- TmAl3 in Pm-3m: HSE06 theoretical band gap 0.0 eV
- GaCdNiCo2CuFe2 in Pmm2, (3,3) superlattice: r2SCAN theoretical band gap 0.0 eV
- post-perovskite MgGeO3 in Cmcm: SCAN theoretical band gap 3.5 eV; vs measured: MgGeO3 (Pbca): optical gap 5.68 eV (polycrystal, 295 K, diffuse reflectance)
- delafossite AgScO2 in R-3m: HSE06 theoretical band gap 3.5 eV; vs measured: optical gap 3.8 eV (powder, diffuse reflectance)
- Mo3Ta in Fm-3m: HSE06 theoretical band gap 0.0 eV
- CoSi2 in I4/mcm: PBEsol+DMFT theoretical band gap 0.0 eV
- SrBaCs2Sb2 in Pmma, (2,2) superlattice: HSE06 theoretical band gap 1.7 eV
- BaRh3Pb2 in P6/mmm: BLYP theoretical band gap 0.0 eV
- Pt2Pd2SiGe in P3m1, (2,2) superlattice: r2SCAN theoretical band gap 0.0 eV
- KNbO3 in Amm2: M08-HX theoretical band gap 6.7 eV
- SrBaC4 in Cm, (1,1) superlattice: PBEsol theoretical band gap 2.0 eV
- Mo3MnSn2C2 in P3m1: PBEsol theoretical band gap 0.0 eV
- CuIr2Co2Fe3 in P4/mmm, (2,2) superlattice: MS-B86bl theoretical band gap 0.0 eV
- Mg3ZnS4 in P-43m: GW (G0W0 from PBEsol) theoretical band gap 4.4 eV
- Fe3MnZr4 in P4/mmm: HSE06 theoretical band gap 0.0 eV
- PdNiSi in P4/nmm: HSE06 theoretical band gap 0.0 eV
- FeZnNa2F6 in Amm2, (2,2) superlattice: HSE06 theoretical band gap 2.9 eV
- PdPtGe in P4/nmm: vdW-DF3-opt2 theoretical band gap 0.0 eV
- BSe, 2D form, 2L, parallel, top-layer Se over bottom-layer B: LDA theoretical band gap 2.2 eV
- PbSnTh2S6 in P-1, (2,2) superlattice: HSE06 theoretical band gap 1.8 eV
- Mn2SSe2, 2D form, two monolayers stacked with a 180° twist, selenium above sulfur: r2SCAN theoretical band gap 0.0 eV
- Al4PtNi in P4/mmm, (1,1) superlattice: PBEsol theoretical band gap 0.0 eV
- CuAu-type PtNi: PBEsol+DMFT theoretical band gap 0.0 eV; vs measured: Pt0.5Ni0.5 (alloy, disordered fcc, Fm-3m): band gap 0 eV (a metal, no gap)
- Nb3Sb in Pm-3n: MS2 theoretical band gap 0.0 eV; vs measured: band gap 0 eV (A15, a metal, no gap)
- GaInZrTa in P4mm: HSE06 theoretical band gap 0.0 eV
- Al4In2YGd in P4/mmm, (1,1) superlattice: HSE06 theoretical band gap 0.0 eV
- Ni2TeSe6 in P-31m: TASK theoretical band gap 0.0 eV
- alpha-MnSe in Fm-3m: HISS (remark: not the ground state) theoretical band gap 1.5 eV; vs measured: band gap 2.5 eV (NaCl type)
- GaTi2C in R3m: PBEsol+DMFT theoretical band gap 0.0 eV
- NiSiGe in P4/nmm, 1 + 1 superlattice: rSCAN theoretical band gap 0.0 eV
- FePrGe2 in Cmcm: r2SCAN theoretical band gap 0.0 eV
- NbFe2Pt in P4/mmm: PBEsol theoretical band gap 0.0 eV